DFT results

monoclinic ordered LiTa₀.₅Nb₀.₅O₃ [C2], +1% uniaxial strain along [001] by SevenNet-l3i5 (machine-learned potential) -> average volume per atom 12.8 Å³/atom
tetragonal Pt₃W [I4/mmm] by SevenNet-l3i5 (machine-learned potential) -> average volume per atom 15.6 Å³/atom
monoclinic ordered IrNiSi₀.₅Ge₁.₅ [Pm] by PBEsol -> average volume per atom 14.0 Å³/atom
hexagonal CrHf₂N₃ [P6̄m2], at 4 GPa by LDA -> average volume per atom 10.1 Å³/atom
Ge2As2Te5 [P-3m1], +1.5% uniaxial strain along [11-20] by rev-vdW-DF2 -> average volume per atom 27.8 Å³/atom
orthorhombic nickel germanide [Pnma], -2.4% biaxial strain in the (100) plane by PET-OMat-S (machine-learned potential) -> average volume per atom 13.4 Å³/atom; vs measured: unstrained NiGe (Pnma): volume = 13.40 Å³/atom (diffraction)
cubic ordered CdS₀.₇₅Se₀.₂₅ [P4̄3m], -1% uniaxial strain along [110] by PBE -> average volume per atom 26.9 Å³/atom
orthorhombic NiK₃Si₄ [Pmmn] by PBE -> average volume per atom 28.1 Å³/atom
hexagonal ordered InSe₀.₅S₀.₅ [P6̄m2], -0.75% biaxial strain in the (0001) plane by PET-OMat-S+D3(BJ) (machine-learned potential) -> average volume per atom 27.6 Å³/atom
BaSe2 [I4/mmm] by optB88-vdW -> average volume per atom 33.4 Å³/atom; vs measured: BaSe2 (C2/c): volume = 33.10 Å³/atom (diffraction)
hexagonal ScB₅N₆ [P6̄2m] by rev-vdW-DF2 -> average volume per atom 9.4 Å³/atom
tetragonal niobium tetratelluride (NbTe₄) [P4/mcc] by PBE -> average volume per atom 30.2 Å³/atom; vs measured: volume = 27.67 Å³/atom (diffraction)
Ag [Fm-3m], +2.4% uniaxial strain along [110] by SCC-DFTB (tight binding) -> average volume per atom 19.3 Å³/atom; vs measured: unstrained Ag (Fm-3m): volume = 16.87 Å³/atom (diffraction)
trigonal strontium cerate (SrCeO₃) [P3m1], +2.4% biaxial strain in the (0001) plane by PBE+D3 -> average volume per atom 15.7 Å³/atom
tetragonal SiGa [I4̄m2] by PBE -> average volume per atom 17.2 Å³/atom
trigonal GaInNAs [P3m1] by PBEsol -> average volume per atom 18.8 Å³/atom
rhombohedral Mn₃ZnO₇ [R3̄] by PBE+U -> average volume per atom 11.3 Å³/atom
monoclinic PtZrS₄ [C2/m] by rVV10 -> average volume per atom 21.4 Å³/atom
monoclinic CuVCl₂F [C2/m] by PBEsol (remark: doubtful: it relaxed to a cell whose proportions differ from the given one's by over 8%) -> average volume per atom 16.9 Å³/atom
CdZnSSe [P3m1] by vdW-DF -> average volume per atom 25.8 Å³/atom
HfSnO4 [Pmn21] by SevenNet-0 (machine-learned potential) -> average volume per atom 12.7 Å³/atom
rhombohedral Au₂Ir₁₅Gd₂ [R3̄m] by PBE+U -> average volume per atom 16.8 Å³/atom
tetragonal sodium lanthanum titanate (NaLaTi₂O₆) [I4̄2m], +1.2% biaxial strain in the (100) plane by PBEsol -> average volume per atom 11.6 Å³/atom
trigonal ordered ZrS₀.₅Se₁.₅ [P3̄m1], P-3m1 order with 25% unlike pairs by PBE+D3(BJ) -> average volume per atom 23.7 Å³/atom